First-principles data

optPBE-vdW run on BeZnPb2SbPAs2 [P1] finished: volume = 26.9 Å3/atom
vdW-DF-C09 run on ordered Sn0.125Ge0.25Si0.625 [I-42m] finished: calculated E_g (direct) = 0.492 eV
PET-OMat-S (machine-learned potential) run on InAl2P3 [I-4m2] finished: volume = 22.5 Å3/atom
PET-OMAD-S (machine-learned potential) run on CaPdAgGa [R3m] (remark: without LO-TO splitting) finished: ω_max(Γ) = 202 cm^-1
vdW-DF-C09 run on HfCuAg [I4mm] finished: formation energy per atom = -0.05 eV atom⁻¹
LDA (VWN) run on Ti3InN2 [P6_3/mmc] finished: D(E) averaged from about 0.4 eV below to about 0.4 eV above E_F = 0.532 states/eV per atom
DFT-PBEsol run on BaSrWAlO6 [F-43m] finished: formation energy per atom = -2.80 eV atom⁻¹
rVV10 run on TeSe2 [C2], -1.6% uniaxial strain along [010] (remark: doubtful: it relaxed to a cell whose proportions differ from the given one's by over 8%) finished: strain energy = 0.522 meV atom⁻¹, axial stress under uniaxial loading (tensile positive) = -0.381 GPa
rev-vdW-DF2 run on InAl3AsBi3 [Amm2] (remark: without LO-TO splitting) finished: ω_max(Γ) = 310 cm^-1
PET-MAD-S 1.6 (machine-learned potential) run on PdPtB2 [I-4m2], at 4.5 gigapascals finished: volume = 13.3 Å3/atom
DFT-PBEsol run on Cd5HgTe6 [P3m1] (remark: doubtful: the gap is so narrow that the bands may be inverted) finished: conduction-band effective mass = 0.03 m_e
HISS run on Hg3SSe2 [P3m1], at 4 gigapascals finished: calculated E_g = 0.42 eV
r2SCAN+D4 run on ordered Zn0.5Cd0.5S [P-4m2] finished: volume = 22.1 Å3/atom
DFT-PBEsol run on TaGa [Cmmm] (remark: doubtful) finished: D(E) averaged from about 0.2 eV below to about 0.2 eV above E_F = 0.371 states/eV per atom
DFT (r2SCAN) run on AgSb2 [P-3m1] finished: D(E) averaged from about 0.2 eV below to about 0.2 eV above E_F = 0.407 states/eV per atom, ħω_p (directional average) = 7.128 eV, in-plane Drude plasma frequency = 7.288 eV, c-axis unscreened plasma energy = 6.794 eV, ρ_0λ averaged over transport directions = 11.53 10⁻¹⁶ Ω m², in-plane ρλ product = 11.15 10⁻¹⁶ Ω m²
r2SCANh+SOC run on BaInAlTe4 [P4/nbm] finished: calculated E_g (direct) = 1.694 eV
PET-OMAD-S+D3(BJ) (machine-learned potential) run on Ba2AlTaO6 [Fm-3m] finished: Voigt–Reuss–Hill shear modulus = 105.2 GPa, Young's modulus (Voigt–Reuss–Hill average) = 263.0 GPa, stiffness matrix element C11 = 280.9 GPa, stiffness matrix element C12 = 123.0 GPa, stiffness matrix element C44 = 127.4 GPa, ν_VRH = 0.250
PET-MAD-S 1.6 (machine-learned potential) run on Mg2Cd2ZnTe5 [Imm2] finished: lowest zone-center optical phonon frequency (negative if imaginary) = 29.89 cm^-1, Tr(κ_L)/3 at 300 K = 5.298 W/(m·K), average lattice thermal conductivity of the isotopically pure crystal at 300 K = 5.426 W/(m·K)
TM run on MnFe2Co3 [P4/mmm], (110)-plane biaxial strain: +1.2% finished: calculated E_g = 0.00 eV
rSCAN run on Al2CO [I-42d] (remark: doubtful: it includes the strain energy of another functional's geometry) finished: formation energy per atom = -1.44 eV atom⁻¹
hybrid DFT (HSE06) run on ScCo3B2 [P6/mmm], +3% strain along the [11-20] axis, no transverse cell relaxation finished: calculated E_g = 0.00 eV
DFT (LDA) run on hcp Co [P63/mmc], +4.5% shear strain between [1-100] and [0001] finished: magnetization M = 1.61 μ_B/atom [measured: unstrained Co (P63/mmc): saturation moment per atom = 1.73 μB (bulk value)]
HSEsol run on Sr3AsClBr2 [P4/mmm] finished: stiffness matrix element C13 = 8.92 GPa, stiffness matrix element C33 = 81.85 GPa, stiffness matrix element C44 = 14.59 GPa, ν_VRH = 0.238, longitudinal acoustic velocity (polycrystalline average) = 4.064 km s⁻¹, v_t (polycrystal) = 2.383 km s⁻¹
r2SCAN+rVV10 run on ordered PbZn2S2.5Se0.5 [R3m] finished: hole effective mass (harmonic mean over directions) = 0.523 m_e
DFT-PBEsol run on ScCu2GaO4 [P-3m1], at 4 gigapascals finished: volume = 11.5 Å3/atom
DFT (r2SCAN) run on WV2 [Fd-3m], same cell size and shape as TaV2 finished: calculated E_g = 0.00 eV
r2SCAN+rVV10+SOC run on Tl2SnPbS3 [Cm] finished: volume = 26.9 Å3/atom
DFT-PBEsol run on Ta4W [R-3m], ε_[11-20] = -1.5%, uniaxial (remark: without LO-TO splitting) finished: ω_max(Γ) = 178 cm^-1
PET-OMAD-S (machine-learned potential) run on Si5C [I-4m2], +1.5% biaxial strain in the (001) plane finished: volume = 16.6 Å3/atom
PET-OMAD-S (machine-learned potential) run on Mg2YAs2 [P-3m1] finished: bulk elastic modulus = 66 GPa
DFT (r2SCAN) run on W2B [I4/mcm], (110)-plane biaxial strain: +1.5% finished: a-axis lattice constant = 5.573 Å, c-axis length = 4.828 Å, ρ = 16.77 g cm⁻³, nearest-neighbor distance averaged over all atoms = 2.389 Å, minimum first-shell distance around B = 2.377 Å, maximum distance from B to its first-shell neighbors = 2.414 Å [measured: unstrained W2B (I4/mcm): a = 5.564, c = 4.74 Å (tabulated value quoted from Samsonov et al.); unstrained W2B (tetragonal, I4/mcm): density = 17.09 g/cm³ (theoretical density)]
DFT-PBEsol run on ordered Ga0.375Al0.625Sb [R3m] finished: volume = 28.9 Å3/atom